With DFT (r2SCAN), we obtain for a neutral scandium interstitial in ScInSi2O7 in C2 (33-atom cell) a calculated largest gap near E_F of 2.414 eV and a calculated occupied-unoccupied gap of 0.924 eV. Calculations on a neutral missing oxygen atom (site 3 of 4) in SnGeSi2O8 in C2 (24-atom cell) with HSE06@PBE yield a calculated largest gap near E_F of 4.908 eV and a calculated occupied-unoccupied gap of 4.908 eV. Calculations on W2SSe3 in P3m1 with HSEsol yield a calculated largest gap near E_F of 1.342 eV and a calculated occupied-unoccupied gap of 1.342 eV. In experiments on undoped NaF (NaCl structure, Fm-3m), the band gap is 11.6 eV. Calculations on substitutional lithium on the sodium site in rock-salt sodium fluoride in Fm-3m (1 in 16) with HSE06@PBE yield a calculated largest gap near E_F of 8.517 eV and a calculated occupied-unoccupied gap of 8.517 eV. With HSE06@PBE, we obtain for ZrGe5N8 in R-3m a calculated largest gap near E_F of 2.241 eV and a calculated occupied-unoccupied gap of 2.241 eV. Calculations on HfSn3O8 in C2/m with LAK yield a calculated largest gap near E_F of 2.559 eV and a calculated occupied-unoccupied gap of 2.559 eV. With WC, we obtain for a neutral Hf-on-Zr antisite in HfZrO4 in P-4m2 (48-atom cell) a calculated largest gap near E_F of 4.202 eV and a calculated occupied-unoccupied gap of 4.202 eV. Experimentally, undoped WMoS4 (alloy, P63/mmc) has a band gap of 1.4 eV (photoluminescence at ambient conditions). Calculations on a neutral S vacancy (next to 3 Mo) in WMoS4 in P-6m2 (under +2.25% of biaxial strain in the (0001) plane, 24-atom cell) with GFN1-xTB (tight binding) yield a calculated largest gap near E_F of 0.289 eV and a calculated occupied-unoccupied gap of 0.289 eV. Calculations on a 2D slab of MoSSe (under +1% of biaxial strain in its plane) with hybrid DFT (HSE06) yield a calculated largest gap near E_F of 2.127 eV and a calculated occupied-unoccupied gap of 2.127 eV. With HSEsol, we obtain for GaAlBAs3 in P3m1 a calculated largest gap near E_F of 1.021 eV and a calculated occupied-unoccupied gap of 1.021 eV. With DFT-PBEsol, we obtain for neutral copper in an interstitial position in beta-germanium nitride (28-atom cell) a calculated largest gap near E_F of 1.486 eV and a calculated occupied-unoccupied gap of 0.000 eV. Calculations on a neutral Al vacancy (site 3 of 3) in Al5InN6 in P2/m (24-atom cell) with DFT (LDA) yield a calculated largest gap near E_F of 3.075 eV and a calculated occupied-unoccupied gap of 0.000 eV.